DFT results

crystal & symmetry & case & method & result & experiment \\
\hline
Mg$_{5}$Rb$_{2}$B$_{4}$N$_{8}$ & C2/c, #15 & - & DFT-r2SCAN & energy of formation -0.98 eV per atom & - \\
AlGe$_{2}$VO$_{8}$ & Cmmm, #65 & - & r2SCAN+rVV10 & density 5.25 g/cm³; energy above competing phases 34 meV/atom; cohesive energy 5.66 eV/atom & - \\
Cd$_{3}$HgTe$_{4}$ & Amm2, #38 & - & G0W0 with spin-orbit coupling & calculated band gap 1.06 eV & Cd0.75Hg0.25Te (alloy, F-43m): optical gap 1.03 eV (film, electrodeposited, annealed at 300 C, optical absorption) \\
Sr13Bi6O4 & P4/mmm & - & DFT-r2SCAN & volume 31.1 Å³ per atom & - \\
Mo$_{2}$Sc$_{3}$Bi$_{3}$Se$_{10}$S$_{3}$ (0001) surface & P312, #149 & - & r2SCAN+rVV10 & surface energy 0.15 J/m² & - \\
FeIr2 & Immm & dilute Cu solute & DFT-r2SCAN & heat of solution of Cu 0.23 eV; heat of solution of Cu at saturation 0.23 eV; change of volume by one atom of Cu -1.9 Å³; excess of the heat at saturation over that from the element 0.00 eV & - \\
MgB$_{2}$N$_{2}$ (10$\bar{1}$4) surface & R$\bar{3}$m, #166 & - & DFT-r2SCAN & ionization potential 2.31 eV & - \\
InTl$_{3}$O$_{6}$ & Ibca, #73 & - & DFT-HSE06 & energy of formation -0.84 eV per atom & - \\
KBiO3 & Pn-3 & - & r2SCAN+rVV10 & volume 16.6 Å³ per atom & - \\
PbSr$_{3}$Se$_{4}$ & I4/mmm, #139 & V$_{Se}^{0}$ center, Se-rich growth conditions & r2SCAN+rVV10 & defect formation energy 4.04 eV & - \\
HfGe4O10 & C2/m & - & DFT-PBEsol & net moment 0.00 μB per atom & - \\
Ga$_{4}$PtRbGe$_{2}$ & P4/mmm, #123 & - & r2SCAN+rVV10 & volume 21.8 Å³ per atom & - \\
ThLi$_{8}$Te$_{6}$ & R$\bar{3}$, #148 & - & r2SCAN+rVV10 & volume 25.4 Å³ per atom & - \\
NbK$_{3}$TeS$_{3}$ & P1, #1 & - & r2SCAN+rVV10 & density 2.88 g/cm³; energy above competing phases 40 meV/atom; cohesive energy 3.97 eV/atom & - \\
ZrMgAc$_{2}$Te$_{6}$ & P2$_{1}$/c, #14 & - & r2SCAN+rVV10 & net moment 0.00 μB per atom & - \\
Nb$_{2}$La$_{3}$N$_{6}$ & I4/mmm, #139 & - & DFT-r2SCAN & volume 15.2 Å³ per atom & volume 15.17 Å³/atom (155 K, diffraction) \\
Tl2GeF6 & R-3m & - & DFT-r2SCAN & net moment 0.00 μB per atom & - \\
AlGaAgNaO$_{4}$ & Pc, #7 & - & DFT-HSE06 & calculated band gap 2.97 eV & - \\
Zr$_{2}$Sc$_{2}$GeSi$_{2}$Se & Cmcm, #63 & - & DFT-r2SCAN & energy of formation -1.16 eV per atom & - \\
Os$_{3}$TiSi$_{2}$ & P$\bar{3}$m1, #164 & - & DFT-r2SCAN & shear modulus 151 GPa; Young's modulus 388 GPa & - \\
OsTeS & P2$_{1}$3, #198 & V$_{Te}^{0}$ center & r2SCAN+rVV10 & change of the net moment by a vacancy 0.00 μB & - \\
CaLiB$_{10}$ & Cmmm, #65 & - & DFT-r2SCAN & calculated band gap 0.00 eV & - \\
Ir4Cu2Ga9 & P31m & no spin & DFT-r2SCAN & volume 15.6 Å³ per atom & - \\
PdCd$_{7}$Ag$_{16}$Si$_{8}$Se$_{24}$S$_{8}$ & Cm, #8 & - & HSEsol & net moment 0.00 μB per atom & - \\